DFT results

DFT-HSE06 gives As$_{4}$HfPd$_{4}$Zr$_{2}$ (space group Pm) (+0.75% uniaxial strain along [001]) a theoretical energy gap of 0.0 eV.
DFT-HSE06 gives AlCOY (space group R$\bar{3}$m) (-1.6% uniaxial strain along [11-20]) a theoretical energy gap of 1.2 eV.
DFT-HSE06 gives Ag$_{2}$AuIn (space group P4/mmm) a theoretical energy gap of 0.0 eV.
PBEsol+DMFT gives Ti3MoB4 (space group R-3m) (on the lattice of Ti3CrB4) a theoretical energy gap of 0.0 eV.
DD-PBE0 predicts that Ca$_{2}$MnS$_{3}$ (space group P$\bar{3}$m1) (on the lattice of Ca2MgS3) has a theoretical energy gap of 2.2 eV.
r2SCANh gives Cs$_{2}$HfPbSe$_{4}$ (space group P2/m) a theoretical energy gap of 1.3 eV.
PBEsol+SOC gives hcp cobalt (-0.8% uniaxial strain along [1-100]) a theoretical energy gap of 0.0 eV. Measurements on unstrained Co (P63/mmc) find a band gap of 0 eV (a metal, no gap).
HISS gives CoZn (space group Pmmn) (on the lattice of PdZn) a theoretical energy gap of 0.0 eV.
rVV10 gives C$_{5}$H$_{11}$NO$_{2}$ (space group P2$_{1}$/c) (at 4 GPa) a theoretical energy gap of 5.6 eV.
TASK predicts that Br$_{6}$Cs$_{2}$HgPd (space group I4/mmm) has a theoretical energy gap of 1.6 eV.
DFT-HSE06 gives Al$_{3}$Ga$_{5}$P$_{8}$ (space group Amm2) (-2% uniaxial strain along [001]) a theoretical energy gap of 2.1 eV.
PBEsol+DMFT predicts that Cl$_{6}$KNiY (space group P312) has a theoretical energy gap of 4.9 eV.
r2SCANh gives rock-salt cadmium sulphide (space group Fm$\bar{3}$m) (at 7.5 GPa) a theoretical energy gap of 1.3 eV. When CdS (P63mc) at ambient pressure is measured, the band gap is 2.5 eV.
r2SCAN+SOC gives Au$_{2}$MnPt$_{9}$ (space group P4/mmm) (+0.75% biaxial strain in the (100) plane) a theoretical energy gap of 0.0 eV.
optB88-vdW predicts that Cu2CdGeTe4 (space group I-42m) (+2% uniaxial strain along [001], other dimensions held) has a theoretical energy gap of 0.0 eV.
HSE03 gives FeSbO$_{4}$ (iron antimonate) (space group I4$_{1}$md) (+1.2% biaxial strain in the (001) plane) a theoretical energy gap of 2.6 eV.
DFT-HSE06 gives AlInPSb (space group P2$_{1}$/m) (+1% biaxial strain in the (001) plane) a theoretical energy gap of 0.0 eV.
DFT-r2SCAN gives cubic calcium fluoride (-1% uniaxial strain along [111]) a theoretical energy gap of 8.1 eV. As measured, unstrained CaF2 (fluorite, Fm-3m) has a band gap of 12.2 eV (low temperature).
PBEsol+DMFT gives VSe2 (space group R3m) a theoretical energy gap of 0.0 eV.
optB88-vdW gives CsGeO6Cl (space group P312) (+0.8% uniaxial strain along [11-20]) a theoretical energy gap of 2.4 eV.
DFT-r2SCAN predicts that BaCaHgP₂ (space group P1, no. 1) (P1-type order, 50% pairs of dissimilar atoms) has a theoretical energy gap of 0.7 eV.
DFT-HSE06 predicts that SbGa3N2As2 (space group Cm) (at 3 GPa) has a theoretical energy gap of 0.0 eV.
PBEsol+SOC predicts that AlCo$_{2}$Cu$_{2}$Ti$_{2}$Zn (space group P$\bar{4}$m2) (on the lattice of Ti2Ir2Co2ZnAl) has a theoretical energy gap of 0.0 eV.
ωB97X predicts that HI$_{3}$ (space group P2$_{1}$/m) has a theoretical energy gap of 5.9 eV.
mTASK gives BaSr3SeTe3 (space group Amm2) (-1% biaxial strain in the (010) plane) a theoretical energy gap of 3.4 eV.
DFT-HSE06 predicts that AsPPb$_{2}$Rb$_{2}$ (space group R3m) has a theoretical energy gap of 0.7 eV.
HSE06+D3 predicts that FH$_{6}$NSi (space group R3m) (at 0.5 GPa) has a theoretical energy gap of 6.6 eV.
DFT-HSE06 predicts that NaInGeS4 (space group I-4) has a theoretical energy gap of 3.7 eV.
HSE03 gives Sn2As2Se5 (space group P-3m1) (+4.5% shear strain between [1-100] and [0001]) a theoretical energy gap of 0.3 eV.
rev-vdW-DF2 predicts that cinnabar-type mercury selenide (on the lattice of HgS) has a theoretical energy gap of 0.5 eV. Measurements on unstrained HgSe (F-43m) find a band gap of 0.0 eV (zero-gap material).
MS-PBEl gives C14 TaCo2 (space group P63/mmc) (+3.6% biaxial strain in the (10-10) plane) a theoretical energy gap of 0.0 eV.
DFT-r2SCAN gives InAl2As3 (space group Cm) (Cm order) a theoretical energy gap of 1.6 eV.